First-principles data

We ran DFT-LDA on Ta2TiIr (space group Fm-3m) and found that its atomic volume is 15 Å³/atom. We ran r2SCAN meta-GGA on RuAsTe (space group P21/c) and found that its atomic volume is 20 Å³/atom. We ran r2SCAN meta-GGA on GaAlSTeSe (space group P1) and found that its atomic volume is 27 Å³/atom. We ran MS-PBEl on FeAl (space group Imma) (remark: doubtful: it relaxed to a cell whose proportions differ from the given one's by over 8%) and found that its atomic volume is 13 Å³/atom. When FeAl (Pm-3m) is measured, the volume is 12.32 Å³/atom (diffraction). When SrBi2S6 (space group P-31m) (uniaxial strain ε = +1% along [1-100]) is calculated with r2SCAN+SOC, the atomic volume is 28 Å³/atom. When Mg2S3O (space group P21) is calculated with r2SCAN-L, the atomic volume is 16 Å³/atom. When MgPb2Se3 (space group P-3m1) ((0001) plane strained biaxially by -1.2%) is calculated with DFT (PBEsol), the atomic volume is 25 Å³/atom. We ran MACE-MPA-0 (machine-learned potential) on MnOsAl (space group P4/nmm) and found that its atomic volume is 13 Å³/atom.